Al4Ni15V (R-3m, rhombohedral) was studied in r2SCAN, where its crystallographic density D_x equals 7.91 g/cm3, its formation energy with respect to competing phases equals 3 meV/atom, its atomisation energy per atom equals 4.83 eV per atom and its N(E_F) equals 0.63 per eV per atom.
Experimentally, CdS (P63mc) has an ionisation energy of 7.21 eV and an electron affinity of 4.5 eV. Within band alignment in G0W0 (on r2SCAN's bands), the wurtzite cadmium sulfide(10-10) surface is found to have an IP (G0W0) of 7.24 eV and an E_vac − E_CBM (G0W0, most stable face) of 4.76 eV.
Within r2SCAN, BiO12Sc6 (R-3, rhombohedral) (remark: the magnetic order is undecided) is found to have a magnetic moment per atom of 0.05 μB/atom.
Within r2SCAN+rVV10, BaMg2P2 (P-3m1, trigonal) is found to have a bulk modulus K of 56 GPa.
the CPtTi3(1 2 1) surface (Imma, orthorhombic) was studied in r2SCAN, where its E_vac − E_F equals 2.82 eV.
Experimentally, NaScO2 (R-3m) has a volume of 11.77 Å³/atom (diffraction). Within r2SCAN+rVV10, O3-NaScO2 (R-3m) is found to have a volume per atom of 11.5 Å³ per atom.
Ir6La2O19Th2 (C2, monoclinic) was studied in r2SCAN, where its formation energy equals -2.01 eV per atom.
Within r2SCAN, CoGeV6 (Pm-3, cubic) is found to have a magnetic moment per atom of 0.00 μB/atom.
Experimentally, NbTe2 (C2/m) has a density of 7.62 g/cm³. Within r2SCAN, monoclinic niobium ditelluride (C2/m, monoclinic) is found to have a crystallographic density D_x of 6.96 g/cm3, a formation energy with respect to competing phases of 7 meV/atom, an atomisation energy per atom of 4.19 eV per atom and a N(E_F) of 0.39 per eV per atom.
Ba16MoGe16Si15 (R3) was studied in r2SCAN, where its calculated band gap equals 0.39 eV.
The (100) surface of Li2Ag6Al (P42/mnm) was studied in r2SCAN, where its E_vac − E_F equals 3.50 eV.
Ag16SSe31Si8Zn8 (P1, triclinic) was studied in r2SCANh, where its formation energy equals -0.52 eV per atom.